DFT results

We ran HSEsol on the (110) Y$_{5}$Bi$_{4}$S surface (space group I4/m, tetragonal) (t$_{film}$ = 20.4 Å) (remark: doubtful: it includes the strain energy of another functional's geometry) and found that its surface formation energy is 0.90 J/m2.
As measured, undoped Li2Ti6O13 (C2/m) has a band gap of 3.52 eV (powder). We ran HSE on indium substituting for titanium (site 2 of 3) in Li$_{2}$Ti$_{6}$O$_{13}$ (space group C2/m, monoclinic) (1 out of 12) (remark: doubtful: the cell isn't fully relaxed) and found that its computed largest spacing between adjacent energy levels near the Fermi level is 2.307 eV, its computed ε(lowest unoccupied) − ε(highest occupied) is 2.163 eV, its M$_{tot}$ per cell is 1 Bohr magnetons and its maximum atom-resolved spin moment is 0.755 Bohr magnetons.
We ran GGA-PBEsol on Sr3ZnIn (space group Cmcm) and found that its compression modulus is 23 GPa.
When Rh$_{4}$Co (space group I4/m, tetragonal) is calculated with PBEsol+SOC, the total magnetic moment per atom is 0.43 Bohr magnetons per atom.
We ran GGA-PBEsol on phosphorus substituting for antimony in In$_{3}$AlAs$_{3}$Sb (space group Pmm2, orthorhombic) (1 out of 4) and found that its substitution energy is -0.52 eV.
When a neutral vacant bismuth site in La$_{4}$BiAs$_{2}$Te (space group P2/m, monoclinic) (relative to the pure elements, supercell of 32 atoms) is calculated with LDA (remark: doubtful: it includes the strain energy of another functional's geometry), the E$_{form}$ is 3.13 eV.
We ran r²SCAN on Sr$_{4}$Cu$_{2}$Al$_{3}$ (space group C2/m, monoclinic) and found that its compression modulus is 30 GPa.
We ran r²SCAN on CaIn2Ge2 (space group P-3m1) and found that its lattice parameter a is 4.440 Å, its cell parameter along the c axis is 7.341 Å, its D$_{calc}$ is 5.498 g/cm^3, its average distance from each atom to its closest neighbor is 2.791 Å and its min. internuclear distance is 2.712 Å.